| formula | symmetry | case | functional | remark | result | experiment |
|---|---|---|---|---|---|---|
| cubic lutetium dihydride | - | - | PBEsol | - | density of states within about 0.2 eV of the Fermi level 0.192 states/eV per atom; mean Fermi velocity 7.193 10⁵ m/s; shear modulus (Hill average) 64.90 GPa; Young's modulus (Hill average) 159.6 GPa; elastic constant C11 159.7 GPa; elastic constant C12 67.65 GPa | - |
| triclinic Ba2LaRuO6 | P-1 | - | PBE0 | - | magnetic moment 0.3 μB/atom | - |
| tetragonal lead zirconate titanate 50/50 | P4mm | - | PBE | doubtful: it includes the strain energy of another functional's geometry | formation energy -2.4 eV/atom | - |
| orthorhombic HgZn3S2Se2 | Pmm2 | - | HSE06@PBE | - | computed smallest direct gap 1.625 eV | - |
| A-type neodymia | - | (0001) in-plane biaxial strain of +1.5% | LAK | - | largest spin moment on one atom 2.720 μB | Nd2O3 (P-3m1): ordered moment 1.87 μB (for Nd, give or take 0.1, at 0.28 K, by neutron diffraction, on a polycrystal) |
| LaB2 | I4/mmm | on the lattice of LaC2 | PET-OMat-S (machine-learned potential) | without LO-TO splitting | highest zone-center phonon 1168 cm-1 | - |
| monoclinic Pb3Ti2SnO9 | Cm | - | BLYP | - | lowest optical phonon at the zone centre (negative if imaginary) 46.27 cm⁻¹ | - |
| orthorhombic Hf2WTaO8 | Cmmm | (001) in-plane biaxial strain of -1% | LDA | - | density of states within about 0.4 eV of the Fermi level 0.514 states/eV per atom; energy relative to the unstrained cell 2.808 meV/atom; mean in-plane stress, positive in tension -3.575 GPa | - |
| In3GaSe4 | I-42m | +1% biaxial strain in the (001) plane | LDA | - | computed band gap 0.0 eV | - |
| hexagonal Pt4GeV | P-6m2 | - | r2SCAN | doubtful: the average over energy may be far from the value at the Fermi level itself, and can even change the other way | density of states within about 0.2 eV of the Fermi level 0.786 states/eV per atom | - |
| tetragonal strontium hafnium oxide | P4/mbm | - | LDA | doubtful: it includes the strain energy of another functional's geometry | energy relative to the Pm-3m structure -31.40 meV/atom | - |
| Ga6TeS2Se3 | - | free-standing 2D crystal | WC | - | computed smallest direct gap 2.297 eV | - |
| tetragonal BaCaNb2O6 | P4/mmm | - | LDA | doubtful: it includes the strain energy of another functional's geometry | formation energy -3.2 eV/atom | - |
| tetragonal NaSnIBr2 | P4/mmm | - | PBEsol | - | volume 40 Å³/atom | - |
| tetragonal ordered Ge0.5Si2.5N4 | I-4 | at a pressure of 8 GPa | PBE0@PBE | - | computed band gap 6.0 eV | - |
| Ga2InAlP4 | P3m1 | P3m1 order with 10% unlike pairs | PBE+D4 | - | computed band gap 0.9 eV | - |
| tetragonal NaGdGa6 | P4/mmm | - | PW91 | - | computed band gap 0.0 eV | - |
| Ru2Co3Ni3 | P-4m2 | - | PBE | - | magnetic moment 1.1 μB/atom | - |
| molybdenum(IV) sulfide | - | free-standing 2D crystal, uniaxial strain of -1.5% parallel to the shortest primitive vector | PBEsol | doubtful | electron effective mass 0.47 m_e | - |
| trigonal ordered GaTe0.5Se0.5 | P3m1 | (0001) in-plane biaxial strain of -1.2% | PBE+D3(BJ) | - | electron effective mass 0.09 m_e | - |
| orthorhombic germanium(II) sulfide | - | (100) biaxial strain, ε∥ = +3%, ε⊥ = 0 | rev-vdW-DF2 | - | mean distance to the nearest neighbour 2.454 Å; shortest distance from Ge to its first shell of neighbours 2.454 Å; longest distance from Ge to its first shell of neighbours 2.496 Å | - |
| hexagonal titanium | P6/mmm | (11-20) in-plane biaxial strain of +1.6% | GFN1-xTB (tight binding) | - | energy relative to the unstrained cell 7.005 meV/atom; mean in-plane stress, positive in tension 3.295 GPa | - |
| trigonal SnSi5Ge6 | P3m1 | - | PBE | - | volume 23 Å³/atom | - |
| rhombohedral ZrHf2N4 | R3m | - | PET-OMAD-S (machine-learned potential) | - | volume 13 Å³/atom | - |
| InGaAlAs3 | Cm | - | PBEsol | - | longitudinal speed of sound in a polycrystal 4.772 km/s; transverse speed of sound in a polycrystal 2.680 km/s; elastic Debye temperature 306.1 K | - |
| rhombohedral ordered Mg0.5Zn0.5O | R3m | (0001) in-plane biaxial strain of +2.4% | PBEsol | - | static dielectric constant 8 | - |
| SnPbSSe | - | free-standing 2D crystal, in-plane εxx = εyy = -0.75% | LDA | - | energy relative to the unstrained cell 1.073 meV/atom; mean in-plane stress, positive in tension -0.538 N/m; hole mass (harmonic mean over directions) 0.177 m_e | - |
| orthorhombic Fe2RhCo | Cmcm | - | PBE | - | volume 13 Å³/atom | - |
| β-cristobalite silicon dioxide | I-42d | - | PBE | - | formation energy -2.8 eV/atom | SiO2 (α-quartz): formation enthalpy -910.7 kJ/mol (298 K, assessed for consistency with phase equilibria) |
| monoclinic AgMnTi2F11 | C2/m | - | PBE+U | - | lattice constant a 9.211 Å; lattice constant b 6.818 Å; lattice constant c 7.531 Å; β of the conventional cell 116.0 ° | - |
| Ir2GaSb | P-6m2 | - | r2SCAN | doubtful: it includes the strain energy of another functional's geometry | formation energy -0.3 eV/atom | - |
| RbNbO3 | P4mm | - | TPSS | - | volume 17 Å³/atom | RbNbO3 (P-1): volume 17.24 Å³/atom (diffraction) |